Ce2CoGa9Ge2 (P4/nmm): theory against experiment

Volume
- calculated, DFT-r2SCAN: 18.75 Å³/atom
- measured: 19.04 Å³/atom (173 K, diffraction)